Computed values

compound  space group  case  theory  remark  result  measured
Zr2GaS3  P-3m1  at 0.5 GPa  GGA-PBE  -  lattice constant a 3.717 Å; cell parameter along the c axis 9.905 Å; ρ_calc 4.881 g/cc; mean NN distance 2.650 Å; average of the 12 shortest interatomic distances from the Ga site 3.327 Å  -
Fe2CoAu  P4/mmm  -3% equibiaxial strain in (110)  SevenNet-l3i5 (machine-learned potential)  doubtful: it relaxed to a cell whose proportions differ from the given one's by over 8%  average volume per atom 13.1 Å³/atom  -
Cd2SeTe  R3m  +2% biaxial strain in the (0001) plane  r2SCAN+rVV10  -  computed smallest valence-to-conduction band gap at the same k-point 0.668 eV  -
Ba2BiSbO6  Fm-3m  -1.2% equibiaxial strain in (001)  r²SCAN  -  ρ_calc 7.502 g/cc; mean NN distance 2.214 Å; d_min(O–first shell) 1.974 Å; first-shell O bond distance (max.) 2.002 Å; strain perpendicular to the (001) plane 0.679 %  -
AlB2-type ThAl2  -  -1.2% [0001] uniaxial strain  r2SCAN+rVV10  -  average volume per atom 23.1 Å³/atom  unstrained ThAl2 (P6/mmm): volume 23.13 Å³/atom (diffraction)
LiBSe2  P3m1  +1.5% equibiaxial strain in (0001)  MACE-MPA-0 (machine-learned potential)  without LO-TO splitting  highest optical phonon frequency at Γ 653 cm^-1  -
γ-MoNi3  -  under +2.25% shear between [010] and [001]  GGA-PBE  -  electronic density of states near the Fermi level (within about 0.2 eV) 0.786 states/eV per atom  -
Li2TaNbO6  R-3  -  GGA-PBE  -  frequency of the lowest Γ-point optical mode (negative values denote imaginary frequencies) -109.5 cm^-1  -
Pb2HgSn2Te5  P4mm  -  DFT-LDA  doubtful: it includes the strain energy of another functional's geometry  formation energy per atom -0.12 eV atom⁻¹  -
rutile NbO2  P42/mnm  at 6 GPa  r²SCAN  -  electronic density of states near the Fermi level (within about 0.2 eV) 0.431 states/eV per atom  -
Sn2Ge2SSe7  Cm  +2% [001] uniaxial strain  PBE+D3(BJ)  -  first-shell Sn bond distance (max.) 2.727 Å; strain averaged over the two transverse directions -0.676 %  -
Rh2Sb  Fm-3m  -  MS2  -  average volume per atom 17.8 Å³/atom  Rh2Sb (Pnma): volume 15.89 Å³/atom (diffraction)
ZnAg3  P63/mmc  -  r²SCAN  -  electronic density of states near the Fermi level (within about 0.2 eV) 0.232 states/eV per atom  -
WMoGe2Si2  Cm  -  GGA-PBEsol  -  electronic density of states near the Fermi level (within about 0.4 eV) 0.184 states/eV per atom  -
ZrGeN2  P4/mmm  -  GGA-PBEsol  -  θ_D from the mean sound velocity 509.5 K  -
Cu2MnSn  Cmcm  biaxially strained by -2.25% in the (100) plane, cell otherwise fixed  WC  -  net spin moment 0.85 Bohr magnetons per atom  unstrained Cu2MnSn (Heusler, Fm-3m): saturation moment per atom 1.03 μB (0 K)